First-principles data

r2SCAN+rVV10 gives TiMn2Ga in Fm-3m (biaxial ε∥ = +1.2%, (001) plane) (remark: doubtful) a volume of 14.2 Å³/atom. DFT (PBEsol) predicts that t-ZrO2 (uniaxially strained by +3% along [100]) has a volume of 11.2 Å³/atom. When unstrained ZrO2 (P42/nmc) is measured, the volume is 11.13 Å³/atom (diffraction). PET-OMat-S+D3(BJ) (machine-learned potential) gives RbKLi2Se2 in P4mm a volume of 24.5 Å³/atom. PET-OMAD-S (machine-learned potential) gives CsAlTe2 in C2/c a volume of 39.4 Å³/atom. DFT (PBEsol) gives CeCoGe3 in I4mm (uniaxially strained by -0.5% along [100]) a volume of 17.4 Å³/atom. As measured, unstrained CeCoGe3 (I4mm) has a volume of 18.34 Å³/atom (diffraction). DFT (PBEsol) gives NaLiAu2Pb2Te4 in P2 (uniaxially strained by -3% along [100]) a volume of 29.1 Å³/atom. PET-MAD-S 1.6+D3(BJ) (machine-learned potential) gives Be2Mg2Se3S in Cm a volume of 20.2 Å³/atom. DFT (PBEsol) gives Zn5Hg2S6Se in Imm2 a volume of 21.3 Å³/atom.